crystal	space group	system	experiment	functional	result
trigonal Hf$_2$N$_2$S	P$\bar{3}$m1, no. 164	at 3 GPa	-	HSE06@PBE	calculated band gap 1.86 eV
zinc-blende CdTe	F-43m	-	volume = 34.01 Å³/atom (diffraction)	PBE	volume 36.3 Å³/atom
Ga	Cmce	-	-	PBE	lowest optical phonon at the zone centre (negative if imaginary) 68.95 cm⁻¹
tetragonal MgO$_3$Zn$_2$	I4/mmm, no. 139	-2.25% [001] uniaxial strain, lateral dimensions fixed	-	rigid-ion Morse (force field)	energy relative to the unstrained cell 5.193 meV/atom; uniaxial stress, positive in tension -8.466 GPa